Calculated properties

In the lab, ZrGeO4 (I41/a) shows a bulk modulus of 238 GPa. According to MACE-MPA-0+D3(BJ) (machine-learned potential), ZrGeO4 (P21/c) has a bulk modulus K of 191 GPa.

According to PET-MAD-S 1.6 (machine-learned potential), TaNb5AsP5 (Cm) has a bulk modulus K of 166 GPa.

At the GGA-PBEsol level, AlMoN2 (R-3m, rhombohedral) shows a lattice constant a of 2.833 Å, a lattice parameter c of 15.52 Å, a mass density of 6.970 g/cm3 and a mean distance to the closest neighbouring atom of 2.041 Å.

At the DFT-LDA level, WMoO4 (Cm) (at 1 GPa) (remark: doubtful) shows an effective mass of electrons of 0.64 m_0.

At the GGA-PBE level, a nanosheet of WMoSe4 shows a valence band maximum below the vacuum level of 4.98 eV.

Experimentally, Li2AgSn (F-43m) at ambient pressure has a volume of 17.58 Å³/atom (diffraction). At the PET-MAD-S 1.6 (machine-learned potential) level, Li2AgSn (F-43m, cubic) (at 10 GPa) shows a volume of 15.1 Å^3/atom.

At the GFN1-xTB (tight binding) level, GaAl2PAs2 (P3m1, trigonal) shows a volume of 22.2 Å^3/atom.

At the GGA-PBE level, CuSnO3 (R-3) (remark: not the ground state) shows a mass density of 6.513 g/cm3, a mean distance to the closest neighbouring atom of 2.071 Å, a lattice constant a of 5.359 Å, a lattice parameter c of 14.16 Å and a ⟨d⟩ from the Cu site to its 6 NNs of 2.152 Å.